Task: estimate the r2SCAN+U result for YZn2FeTi2(PO4)6 (R3).
Answer: computed min. direct gap 3.00 eV and computed SOC-corrected band gap 3.00 eV

Q: What does r²SCAN give for rhombohedral TiCrC2 (R-3m, rhombohedral) (remark: the magnetic order is undecided)?
A: The maximum on-site magnetic moment is 1.77 μB, the J_s is 0.55 T, the absolute value of the spin polarization at E_F is 70 % and the energy gain of the FM state over the most stable alternative spin configuration is 1 meV per magnetic atom.

Task: estimate the r²SCAN result for a C interstitial (C_i) in cubic Sc4C3 (I-43d, cubic).
Answer: volume change on inserting one C atom 10.5 Å^3 and change in total magnetic moment of the cell on adding one C atom 1.98 μB

Q: What does HSE give for monoclinic CuCrAs2S6 (C2, monoclinic)?
A: The computed min. direct gap is 1.83 eV.

Task: estimate the r2SCAN+U result for CdRh2O4 (Fd-3m).
Answer: bulk elastic modulus 189 GPa

Task: estimate the r²SCAN result for Zr4FeN2 (Cmcm).
Answer: rigidity modulus 109 GPa and E-modulus 270 GPa

Task: estimate the the study of doping limits (r2SCAN+rVV10, against HSE06's band edges) result for triclinic Zr7O11N2 (P1, triclinic).
Answer: n-type dopability limit below the conduction-band minimum (CBM) 1.73 eV and p-type doping limit above the VBM 2.93 eV

Q: What does r²SCAN give for Mg3NiO4 (Pm-3m)?
A: The reaction energy for sulfidation by H2S is -0.72 eV per H₂S.

Task: estimate the r2SCAN+rVV10 result for orthorhombic ScSbTe3 (Pnma, orthorhombic).
Answer: volume per atom 32.5 Å^3/atom

Q: What does r²SCAN give for a (001)-oriented monoclinic Li2SbF5 surface (Cm, monoclinic)?
A: The E_surf is 0.39 J m⁻².

Q: What does r2SCAN+rVV10 give for monoclinic yttria?
A: The rigidity modulus is 71 GPa and the E-modulus is 185 GPa.
In the lab, Y2O3 (Ia-3) shows a shear modulus of 66.3 GPa (single crystal, 295 K, Brillouin spectroscopy) and a Young's modulus of 174 GPa (ceramic).

Task: estimate the r²SCAN result for a (001)-oriented epsilon-Cu3Sn surface (Pmmn, orthorhombic).
Answer: work function φ 4.57 eV

Q: What does r²SCAN give for the (101) surface of CoAu2O5 (C2)?
A: The E_surf is 0.21 J m⁻².

Task: estimate the r²SCAN result for rhombohedral Fe5Co2 (R-3m, rhombohedral).
Answer: calculated density 8.19 g cm⁻³, energy relative to competing phases -2 meV atom⁻¹, E_coh per atom 4.83 eV/atom and density of states at the Fermi level 0.29 per eV per atom

Q: What does r2SCAN+rVV10 give for K3SeI (Pnma)?
A: The magnetization M is 0.00 μB per atom.

Q: What does GGA-PBEsol give for rhombohedral Mo3N2 (R-3m, rhombohedral)?
A: The volume per atom is 11.0 Å^3/atom.

Q: What does HSE give for monoclinic GeSiSe3 (P21/c, monoclinic)?
A: The computed band-gap energy is 2.34 eV.

Q: What does r²SCAN give for a (110)-oriented tetragonal Ti3Ir3Al2 surface (P4/mmm, tetragonal)?
A: The E_surf is 2.08 J m⁻².

Q: What does r2SCAN+U+rVV10 give for Rb3Mo2Cl9 (P63/mmc)?
A: The bulk elastic modulus is 18 GPa.

Q: What does HSE give for monoclinic Gd2GeB2O8 (P21/c, monoclinic)?
A: The computed min. direct gap is 5.96 eV and the computed SOC-corrected band gap is 5.70 eV.

Task: estimate the r²SCAN result for a (112)-oriented tetragonal ScIrAl5 surface (P4/mmm, tetragonal).
Answer: E_surf 1.57 J m⁻²

Task: estimate the r²SCAN result for tetragonal SmTiGe (I4/mmm, tetragonal) (remark: 4f moments left out).
Answer: magnetization M 0.65 μB per atom

Q: What does HSE give for monoclinic SrAl2O4 (strontium aluminate) (P21, monoclinic)?
A: The computed min. direct gap is 6.04 eV and the computed SOC-corrected band gap is 5.95 eV.
When it is measured, the band gap is 6.5 eV.

Task: estimate the r²SCAN result for tetragonal Sr2CuO2Se (P4/mmm, tetragonal).
Answer: maximum on-site magnetic moment 0.49 μB, J_s 0.00 T and energy gain of the FM state over the most stable alternative spin configuration -67 meV per magnetic atom

Q: What does r²SCAN give for tetragonal TiMo2B2 (P4/mbm, tetragonal)?
A: The rigidity modulus is 204 GPa and the E-modulus is 493 GPa.

Q: What does G0W0 from r2SCAN (with r2SCAN's spin-orbit coupling added) give for cubic zirconium tungstate (P213, cubic)?
A: The computed minimum direct band gap (G0W0+SOC) is 6.06 eV and the computed difference between the direct and fundamental band gaps (G0W0+SOC) is 0.09 eV.

Task: estimate the r²SCAN result for orthorhombic FeIrO4 (Cmmm, orthorhombic).
Answer: calculated density 8.24 g cm⁻³, energy relative to competing phases 1 meV atom⁻¹, E_coh per atom 5.05 eV/atom and density of states at the Fermi level 0.15 per eV per atom

Task: estimate the r²SCAN result for orthorhombic Ag24CdSn7 (Imm2, orthorhombic).
Answer: volume per atom 18.7 Å^3/atom

Task: estimate the r²SCAN result for the (01-11) surface of Nb2C (P-3m1) (remark: on (01−11), next to Nb).
Answer: dissociation barrier of adsorbed H2O (r2SCAN) 0.14 eV, E_ads(dissociated H2O, adjacent fragments, r2SCAN) -2.64 eV and TS energy for H2O bond scission calculated with the r2SCAN meta-GGA -0.646 eV

Task: estimate the the study of adsorption in HSE06+D4 (starting from r2SCAN's structures) result for a (01-18)-oriented rhombohedral Sc3Rh4Ga surface (R-3m, rhombohedral).
Answer: O adsorption energy (HSE06+D4) -2.01 eV

Task: estimate the spin-polarised G0W0 from r2SCAN result for BaLaMgRuO6 (I-4) (start: r²SCAN).
Answer: energy separation from the CBM up to the lowest empty d state in one-shot GW on r2SCAN 0.00 eV

Task: estimate the r2SCAN+rVV10 result for a (201)-oriented orthorhombic YIrGe surface (Pnma, orthorhombic).
Answer: E_surf 1.75 J m⁻²